| Formula | Symmetry | Case | Theory | Remark | Result | observed |
|---|---|---|---|---|---|---|
| Al2InO6Sc | R3 | - | MACE-MPA-0 (machine-learned potential) | without LO-TO splitting | highest zone-center phonon frequency 663 cm-1 | - |
| In2LiRh | Fm-3m | - | LDA | - | bulk modulus 113 GPa | - |
| ordered In0.5Al0.5N | P3m1 | - | CHGNet 0.3.0 (machine-learned potential) | - | elastic constant C44 40.17 GPa; Poisson's ratio (Hill average) 0.345; Vickers hardness (empirical estimate) 8.527 GPa; longitudinal speed of sound in a polycrystal 6.699 km/s; transverse speed of sound in a polycrystal 3.261 km/s; elastic Debye temperature 460.7 K | - |
| Cd3Zn2S3Se2 | Cm | - | Stillinger-Weber (force field) | - | shear modulus (Hill average) 32.99 GPa; Young's modulus (Hill average) 84.55 GPa; Poisson's ratio (Hill average) 0.281; longitudinal speed of sound in a polycrystal 4.642 km/s; transverse speed of sound in a polycrystal 2.560 km/s; elastic Debye temperature 295.2 K | - |
| CO2 | P6222 | - | mBJ | doubtful | hole mass (harmonic mean over directions) 2.304 m_e | - |
| CsCl-type IK | - | - | GGA-PBEsol | - | static dielectric constant 9.3 | IK (phase not stated): static permittivity = 5.1 (single crystal, 293 K, at 1 kHz) |
| I2Sn | C2/m | - | HSE | - | computed band gap 2.31 eV | I2Sn (layered 2H-PbI2 type (1T) monolayer, P-3m1): band gap = 2.94 eV (monolayer, film, scanning tunnelling spectroscopy) |
| MgS2Se2Zn3 | Pm | - | GGA-PBE | - | shortest distance from Mg to its first shell of neighbours 2.446 Å; longest distance from Mg to its first shell of neighbours 2.534 Å | - |
| Pb4Sn3Se7 | R-3m | R-3m order with 14% unlike pairs | MACE-MPA-0 (machine-learned potential) | - | formation energy -0.51 eV/atom | - |
| CNTh | C2/m | under biaxial strain of -1% in the (100) plane | HSE | - | computed band gap 2.21 eV | - |
| Ca3CrN3 | P63/m | P = 5 GPa | SevenNet-l3i5 (machine-learned potential) | - | volume 15.6 Å³/atom | Ca3CrN3 (Cmcm) at ambient pressure: volume = 15.72 Å³/atom (diffraction) |
| cotunnite (PbCl2) | Pnma | -1.6% uniaxial strain along [100] | GGA-PBEsol | without LO-TO splitting | highest zone-center phonon frequency 219 cm-1 | - |
| ζ-Nb2O5 | - | - | HSE06@PBE | - | computed smallest direct gap 4.710 eV | Nb2O5 (orthorhombic T-phase, Pbam): band gap = 3.42 eV (powder, UV-vis spectroscopy) |
| NbO10TaV2 | Pm | - | GGA-PBE | - | shortest distance from Ta to its first shell of neighbours 1.836 Å; longest distance from Ta to its first shell of neighbours 2.245 Å | - |
| Nb2P3Ta | Immm | - | r²SCAN | - | formation energy -0.63 eV/atom | - |
| O4SiTi | P2 | under biaxial strain of +3% in the (010) plane | rigid-ion Morse (force field) | - | energy relative to the unstrained cell 6.245 meV/atom; mean in-plane stress, positive in tension 2.434 GPa | - |